Formula; Symmetry; System; experimental value; Theory; Remark; Result
seifertite (SiO2); -; -; SiO2 (P3221): volume 12.56 Å³/atom (298 K, diffraction); r2SCAN+D3(BJ); -; average volume per atom 7.6 Å³ per atom
Ga; R-3m; -2.25% biaxial (0001) strain at constant perpendicular cell length; -; PBEsol; -; "DOS near E_F (about ±0.4 eV) 0.253 states/eV per atom; average in-plane stress (σ_xx + σ_yy)/2 (tensile > 0) -3.229 GPa"
BaPb2Te3; P-3m1; -; -; rMS-RPBEl; -; electron effective mass 0.20 m₀
Ti4S5Se2Te; P3m1; in the unit cell of Mo4S5Se2Te; -; PBEsol+DMFT; -; "maximum dynamically screened moment of a d shell in the paramagnetic state 0.307 Bohr magnetons; maximum equal-time d-shell moment 1.588 Bohr magnetons; quasiparticle mass renormalization 1.174"
KBaAs; F-43m; in the unit cell of KBaSb; -; SOGGA; -; bulk modulus 12 GPa
MgZrAg; P4/nmm; -; -; HSE06; -; calculated bandgap energy 0.00 eV
C3H6WN2O6; P21/m; -; -; rVV10; -; calculated min. direct gap 3.218 eV
ZrMg2Ga; I4/mmm; -; -; HSE06; without LO-TO splitting; ω_max(Γ) 308 1/cm